Crystal & Symmetry & Case & Method & Remark & Result & measured \\
\hline
InZnGeN3 & P21, No. 4 & - & HSE06 & - & calculated maximum gap around the Fermi energy 2.128 eV; calculated energy of the lowest unoccupied state relative to the highest occupied state 2.128 eV & - \\
wurtz-stannite AgCd2GaSe4 & Pmn21 & neutral Se vacancy (site 2 of 3), 32-atom cell & LDA & - & calculated maximum gap around the Fermi energy 0.815 eV; calculated energy of the lowest unoccupied state relative to the highest occupied state 0.815 eV & undoped AgCd2GaSe4 (Pmn21): band gap = 1.7 eV (293 K, optical absorption edge) \\
β-tellurium monoiodide & - & v_Te[0] center (5-fold site), 24-atom cell & HSE06+D3(BJ) & - & calculated maximum gap around the Fermi energy 0.825 eV & undoped TeI (β, C2/m): band gap = 0.78 eV (single crystal, thermal gap from conductivity, electrical conductivity vs temperature) \\
SnHfGe2O8 & Imm2, No. 44 & - & HSE06 & - & calculated maximum gap around the Fermi energy 3.474 eV; calculated energy of the lowest unoccupied state relative to the highest occupied state 3.474 eV & - \\
CuSO3 & C2/m, No. 12 & - & HSE06+D3(BJ) & doubtful & calculated maximum gap around the Fermi energy 2.744 eV & - \\
α-manganese(III) oxide & Ia-3, No. 206 & v_O[0] center, 40-atom cell & HSE06 & - & calculated maximum gap around the Fermi energy 0.545 eV; calculated energy of the lowest unoccupied state relative to the highest occupied state 0.545 eV; total spin magnetic moment of the cell 64 Bohr magnetons; maximum atom-resolved spin moment 4.260 Bohr magnetons & Mn2O3 (Ia-3): band gap = 1.4 eV (film, optical absorptance) \\
barium titanate (BaTiO3) & C2221, No. 20 & - & B1WC & - & calculated maximum gap around the Fermi energy 3.446 eV; calculated energy of the lowest unoccupied state relative to the highest occupied state 3.446 eV & BaTiO3 (P4mm): band gap = 3.3 eV (n-type) \\
Zn2HgCd3Se6 & Cm, No. 8 & v_Se[0] center (next to 2 Cd and 2 Zn), 36-atom cell & HSE06 & - & calculated maximum gap around the Fermi energy 1.511 eV; calculated energy of the lowest unoccupied state relative to the highest occupied state 1.511 eV & - \\
RaB2PbO6 & R-3 & neutral Cu interstitial, 30-atom cell & r²SCAN & - & calculated maximum gap around the Fermi energy 2.026 eV; calculated energy of the lowest unoccupied state relative to the highest occupied state 0.000 eV & - \\
TaCa2Na3O6 & Fddd, No. 70 & N_O center (site 1 of 2), 1 in 12 & B3LYP & - & calculated maximum gap around the Fermi energy 2.596 eV; calculated energy of the lowest unoccupied state relative to the highest occupied state 2.595 eV; total spin magnetic moment of the cell 1 Bohr magnetons; maximum atom-resolved spin moment 0.701 Bohr magnetons & - \\
arsenic monosulfide (AsS) & P212121, No. 19 & As_i[0] center, 32-atom cell & HSE06+D3(BJ) & doubtful & calculated maximum gap around the Fermi energy 1.041 eV & undoped AsS (P21/c): band gap = 2.4 eV (single crystal, photoconductivity threshold) \\
GaIn2BP4 & Pm, No. 6 & - & HSE06 & - & calculated maximum gap around the Fermi energy 0.890 eV; calculated energy of the lowest unoccupied state relative to the highest occupied state 0.890 eV & - \\
orthorhombic magnesium germanium nitride & Pna21, No. 33 & - & r2SCAN0 & - & calculated maximum gap around the Fermi energy 5.192 eV; calculated energy of the lowest unoccupied state relative to the highest occupied state 5.192 eV & MgGeN2 (Pna21): band gap = 4.28 eV (film, optical transmittance) \\
Ge3SSeTe & P1, No. 1 & - & LC-ωPBE & - & calculated maximum gap around the Fermi energy 3.982 eV; calculated energy of the lowest unoccupied state relative to the highest occupied state 3.982 eV & - \\
Al14GeP10Sb5 & C2, No. 5 & - & HISS & - & calculated maximum gap around the Fermi energy 1.026 eV; calculated energy of the lowest unoccupied state relative to the highest occupied state 0.409 eV; maximum atom-resolved spin moment 0.130 Bohr magnetons & - \\
cubic calcium metasilicate perovskite & - & - & mBEEF & - & calculated maximum gap around the Fermi energy 4.641 eV; calculated energy of the lowest unoccupied state relative to the highest occupied state 4.641 eV & - \\
Sc3In2Al3N8 & P2/m & - & HSE06 & - & calculated maximum gap around the Fermi energy 2.693 eV; calculated energy of the lowest unoccupied state relative to the highest occupied state 2.693 eV & - \\
Cd6S2SeTe3 & Cm & neutral Se-on-S antisite (site 2 of 2), 36-atom cell & LDA & - & calculated maximum gap around the Fermi energy 0.237 eV; calculated energy of the lowest unoccupied state relative to the highest occupied state 0.237 eV & - \\
Cd6Se5Te & Pm, No. 6 & - & PBEsol0 & - & calculated maximum gap around the Fermi energy 1.722 eV; calculated energy of the lowest unoccupied state relative to the highest occupied state 1.722 eV & - \\
β-Ga2O3 & C2/m & - & DD-r2SCANH & - & calculated maximum gap around the Fermi energy 5.503 eV; calculated energy of the lowest unoccupied state relative to the highest occupied state 5.503 eV & band gap = 4.9 eV (bulk) \\
ZnSn2CdO4 & Pm, No. 6 & N_O center (next to 1 Cd and 3 Sn), 1 in 16 & r2SCAN+rVV10+SOC & - & calculated maximum gap around the Fermi energy 0.328 eV; calculated energy of the lowest unoccupied state relative to the highest occupied state 0.000 eV & - \\
Sr2AlBiO6 & P21/c & - & r2SCAN+D3(BJ)-ATM & - & calculated maximum gap around the Fermi energy 2.936 eV; calculated energy of the lowest unoccupied state relative to the highest occupied state 1.675 eV & - \\
PdK5O2Br & P4/mmm, No. 123 & Br_Pd[0] center, 36-atom cell & DD-r2SCANH & - & calculated maximum gap around the Fermi energy 1.733 eV; calculated energy of the lowest unoccupied state relative to the highest occupied state 0.000 eV; total spin magnetic moment of the cell 1 Bohr magnetons; maximum atom-resolved spin moment 0.027 Bohr magnetons & - \\
zinc-blende MgSe & F-43m & Ge substituting for Mg, 1 in 27 & HSE06 & - & calculated maximum gap around the Fermi energy 2.138 eV; calculated energy of the lowest unoccupied state relative to the highest occupied state 2.138 eV & undoped MgSe (zincblende, F-43m): band gap = 4.0 eV \\
Ba3SeO6 & R-3, No. 148 & Sr_Ba center (6-fold site), 1 in 9 & HSE06 & - & calculated maximum gap around the Fermi energy 4.742 eV; calculated energy of the lowest unoccupied state relative to the highest occupied state 4.742 eV & - \\
TiZrGe2O8 & Cmm2, No. 35 & Pd_Ge center (site 1 of 2), 1 in 4 & HSE06 & - & calculated maximum gap around the Fermi energy 2.556 eV; calculated energy of the lowest unoccupied state relative to the highest occupied state 2.556 eV & - \\
Zn4Mg3Se7 & R3m, No. 160 & Al_Zn center (site 3 of 4), 8.33% Al & AM05 & doubtful & calculated maximum gap around the Fermi energy 1.330 eV & - \\
RhK2CsO2 & I4/mmm, No. 139 & K_Cs[0] center, 30-atom cell & HISS & - & calculated maximum gap around the Fermi energy 2.969 eV; calculated energy of the lowest unoccupied state relative to the highest occupied state 2.969 eV; total spin magnetic moment of the cell 10 Bohr magnetons; maximum atom-resolved spin moment 1.318 Bohr magnetons & - \\
HfSnSi2O7 & C2, No. 5 & Ge_Si center, 16.7% Ge & GW (G0W0 from PBEsol) & - & calculated maximum gap around the Fermi energy 4.573 eV; calculated energy of the lowest unoccupied state relative to the highest occupied state 4.573 eV & - \\
ilmenite-type zinc metasilicate & - & Rh_Si center, 1 in 8 & LC-ωPBE & doubtful: the run may have ended in a false, metastable or unconverged electronic or spin state & calculated maximum gap around the Fermi energy 6.318 eV; calculated energy of the lowest unoccupied state relative to the highest occupied state 0.000 eV & - \\
silver aluminate (AgAlO2) & P63/mmc, No. 194 & - & DD-RSH-CAM & - & calculated maximum gap around the Fermi energy 3.629 eV; calculated energy of the lowest unoccupied state relative to the highest occupied state 3.629 eV & AgAlO2 (orthorhombic β, Pna21): band gap = 2.95 eV \\
gold(I) chloride (AuCl) & I41/amd, No. 141 & I_Cl center, 6.25% I & DSH & - & calculated maximum gap around the Fermi energy 4.269 eV; calculated energy of the lowest unoccupied state relative to the highest occupied state 4.269 eV & - \\